[strained cells' stresses (r²SCAN)] Cs4HgGa12Sb6P4 (space group I-43m), temperature: 900, bands: hse06, carriers: electrons, doping: 19: P-wave modulus M as provided to AMSET = 107 GPa
[r²SCANh] ZnAlON (space group Pca2_1): calculated direct band gap = 3.53 eV, D_calc = 4.64 g/cc, formation energy with respect to competing phases = 7 meV atom⁻¹
[HSE06+D3] TeSeO4 (space group P42/m): calculated direct band gap = 4.90 eV, D_calc = 5.02 g/cc, formation energy with respect to competing phases = 34 meV atom⁻¹; vs experiment: TeSeO4 (Cc): density = 4.927 g/cm³ (X-ray diffraction)
[DFT-r2SCAN] Cd2SeS (space group I-42d): B_0 = 56 GPa
[r²SCAN+rVV10] Ba4PdSb2(112) (space group I-42d): surface energy γ = 0.59 J/m^2
[DFT-r2SCAN] LiAg3In4Te8 (space group P-4), temperature: 300: c-axis κ_lat at room temperature from first-principles Boltzmann transport (r²SCAN) = 1.60 W/(m·K)
[strained cells' stresses (r²SCAN+rVV10)] CdTe2 (space group Pbca), temperature: 600, bands: hse06, carriers: holes, doping: 19: P-wave modulus M as provided to AMSET = 62 GPa
[r²SCAN with the gap of HSE06, with independent particles] 3R-molybdenum ditelluride: 365 nm k value of the film = 2.20, film n at 365 nm = 3.85
[r²SCAN+rVV10] LaBe2N2 (space group I4/mcm): formation energy from the elements = -1.27 eV atom⁻¹
[DFT-r2SCAN] LiGaS2 (space group Pna21): magnetization M = 0.00 μ_B/atom
[r²SCAN+U] NbVO4 (space group C2/m): volume per atom = 12.8 Å³/atom
[r²SCAN+DMFT at 600 K with a fixed double counting, paramagnetic, with an assumed rate for phonons] Γ phase (Fe4Zn9): dc resistivity ρ at T = 600 K (DMFT) = 169 μΩ·cm
[DFT-r2SCAN] KBa6Nb3O13 (space group P4mm): D_calc = 5.95 g/cc, cohesive energy (E_coh) = 5.95 eV atom⁻¹, density of states at the Fermi energy = 0.13 per eV per atom
[r²SCAN+rVV10] NaLaSnTe3 (space group Imm2): formation energy from the elements = -1.17 eV atom⁻¹
[DFT-PBEsol] zinc-blende magnesium selenide (space group F-43m): magnetization M = 0.00 μ_B/atom
[DFT-r2SCAN] Mn4Ni3As4 (space group P-43m): B_0 = 114 GPa
[DFT-r2SCAN] Ag3Cd2In (space group P-3m1): formation energy from the elements = -0.04 eV atom⁻¹
[r²SCAN+rVV10] tetragonal beta-bismuth(III) oxide: B_0 = 42 GPa; vs experiment: bulk modulus = 38 GPa (powder, synchrotron X-ray diffraction in a diamond anvil cell)
[DFT-PBEsol] CaZn2As2 (space group P-3m1), temperature: 300: c-axis lattice thermal conductivity at room temperature (BTE, PBEsol) = 3.19 W/(m·K)
[Meep, on r²SCAN+rVV10 with the gap of HSE06] ZnBeSe2 (space group I-42d): flat-lens zone efficiency η under 532 nm illumination = 63 %
[r²SCAN+rVV10] Lu3Au3Bi2Sb2 (space group I2_13): B_0 = 89 GPa
[DFT-r2SCAN] ScGaAl2 (space group P4/mmm): volume per atom = 16.8 Å³/atom
[DFT-r2SCAN] TaWC2 (space group Imm2): B_0 = 348 GPa
[r²SCAN+rVV10] AlAsS (space group P213): B_0 = 89 GPa
[DFT-r2SCAN] Sr4CdSi7 (space group P-6m2): D_calc = 3.84 g/cc, formation energy with respect to competing phases = 31 meV atom⁻¹, cohesive energy (E_coh) = 3.81 eV atom⁻¹, density of states at the Fermi energy = 0.39 per eV per atom
[r²SCAN+U] inverse spinel nickel gallate (space group Imma): volume per atom = 10.3 Å³/atom
[DFT-r2SCAN] LuYCo4 (space group Immm): largest local moment = 1.63 Bohr magnetons, magnetisation μ_0M = 0.00 T, modulus of the electron spin polarization P(E_F) = 0.00 %, energy of the lowest non-ferromagnetic order relative to the ferromagnetic state = -42 meV per magnetic atom
[DFT-r2SCAN] Sr3Pb2Ti6SnO18 (space group Amm2): B_0 = 67 GPa
[DFT-r2SCAN] NbNF (space group P4/mmm): energy width ΔE of the transparent range above the lowest plasmon resonance = 0.31 eV, width of the spectral range with hyperbolic behavior = 0.82 eV, C*_ab = 53, CIE 1976 lightness (L*) = 75, a* = -6, b* = 53
[r²SCAN+rVV10] Pb25Mg7Se8S24 (space group R3m) (remark: with spin-orbit coupling): formation energy with respect to competing phases = 61 meV atom⁻¹
[ensemble Monte Carlo (on r²SCAN's valleys corrected by HSE06)] magnesium orthogermanate (space group Fd-3m), bands: hse06, direction: fastest, kelvin: 300, field: 100, length: 50: maximum electron drift velocity = 2.37 10⁷ cm/s, field required for 90% of maximum electron velocity = 530 kV/cm, field strength at which the electron drift velocity v_d peaks = 780 kV/cm, relative decrease in electron velocity between the peak-velocity field and twice that field = 23 %, electron drift velocity under an applied field of 100 kV/cm = 1.18 10⁷ cm/s, electron ⟨E⟩ at 100 kV/cm = 0.056 eV
[r²SCAN+rVV10, from the optical spectrum] Th2SCl2 (space group R-3m): plasma frequency of the Drude term = 3.66 eV